DFT results

Formula	Symmetry	Case	Functional	Remark	Result	lab value
Ag1 Al4 Ni2 Pt1	Amm2, orthorhombic	-	DFT-PBEsol	-	calculated E_g 0.00 eV	-
LuAg2O4	I41/a	-	N12	doubtful: the cells may be in different spin or electronic states, so their differences needn't come from the stated change	average DOS within approximately ±0.4 eV of the Fermi level 0.535 states/eV per atom	-
Cs2 F6 Li1 Rh1	Fm-3m, cubic	on the lattice of Rb2LiRhF6	r2SCANh	-	calculated minimum direct band gap 3.769 eV; median optical transition energy E_med 14.56 eV	-
As2 In3 K1 Se2	P-4m2, tetragonal	-	DFT-PBEsol	-	D_calc 4.543 g/cc; average distance from each atom to its closest neighbor 2.693 angstrom; a-axis length 4.281 angstrom; c 13.79 angstrom; average of the 4 shortest interatomic distances from the K site 3.162 angstrom	-
Mo1 Nb2 S8 Ta1	Pmm2, orthorhombic	-0.5% uniaxial strain along [100]	r2SCAN+D3(BJ)	-	average DOS within approximately ±0.4 eV of the Fermi level 0.531 states/eV per atom; strain energy E_s 0.307 meV atom⁻¹; uniaxial stress (tension positive) -0.932 GPa	-
Cd2 Cu1 V1	P4/mmm, tetragonal	on the lattice of VCuGa2	PBEsol+SOC	-	total magnetic moment per atom 0.25 μ_B/atom	-
ordered Sr0.5Ca0.5O2	C2, monoclinic	-	MACE-MPA-0 (machine-learned potential)	-	compression modulus 86 GPa	-
Mo1 O6 Sr3	P21/c, monoclinic	+2% biaxial strain in the (100) plane, other dimensions held	DFT-HSE06	-	calculated minimum direct band gap 3.797 eV	-
BaLa2Ir	R-3m	+0.5% biaxial strain in the (0001) plane	r2SCAN+SOC	doubtful	average electron speed at the Fermi level 2.926 10⁵ m/s	-
Cu3 Sn1	P63/mmc, hexagonal	-	SG4	-	atomic volume 13.9 Å^3/atom	Cu3 Sn1 (Cmcm): volume 14.29 Å³/atom (293 K, diffraction)
AgMgPS2O2	C2	-	GW (G0W0 from r2SCAN)	-	calculated minimum direct band gap 4.980 eV	-
Co7 Ru2 Y3	R-3m, rhombohedral	-	DFT-HSE06	-	calculated E_g 0.00 eV	-
Co1 Ge8 Pt1	C222, orthorhombic	-	DFT-r2SCAN	-	D_calc 8.258 g/cc; average distance from each atom to its closest neighbor 2.452 angstrom; a-axis length 5.750 angstrom; unit cell dimension b 10.21 angstrom; c 5.719 angstrom; average of the 2 shortest interatomic distances from the Ge site 2.514 angstrom	-
Cs2 Ge1 Mg1 S4	I-42m, tetragonal	-	PBEsol+D3	-	formation energy from the elements -1.16 eV per atom	-
In3 Te4	R-3m, rhombohedral	+0.8% uniaxial strain along [1-100]	r2SCAN+D3(BJ)	-	mean transverse normal strain -0.247 %	-
Ba1 Ge1 Na2 S1 Se3	Cm, monoclinic	+2% biaxial strain in the (001) plane	DFT-HSE06	-	calculated E_g 2.78 eV	-
Ba1 Co1 Fe1 P2	C2, monoclinic	-	DFT-HSE06	-	calculated E_g 0.00 eV	-
V2Se3SH2	R3m	-	DFT (LDA)	doubtful: it includes the strain energy of another functional's geometry	formation energy from the elements -0.75 eV per atom	-
Cu1 Ga1 O6 Si2	R3, rhombohedral	at 20 GPa	DFT-PBEsol	-	average electron effective mass 0.40 m_0	-
BaSbSe2F	P21/c	-	r2SCAN+D3(BJ)	-	average electron effective mass 0.45 m_0	-
Ge3 O8 Zn2	C2/m, monoclinic	-	DFT-PBEsol	without LO-TO splitting	highest Γ-point phonon frequency 742 cm-1	-
Ba1 Ga2 Ir1	P63/mmc, hexagonal	-	SevenNet-0 (machine-learned potential)	-	formation energy from the elements -0.54 eV per atom	-
C14H10Al2Cl4O4	P-1	-	r2SCAN+D3(BJ)	-	atomic volume 13.0 Å^3/atom	volume 13.42 Å³/atom (100 K, diffraction)
Al2 Co3 Mn1	Cmmm, orthorhombic	at 8 GPa	DFT-PBEsol	-	atomic volume 10.8 Å^3/atom	-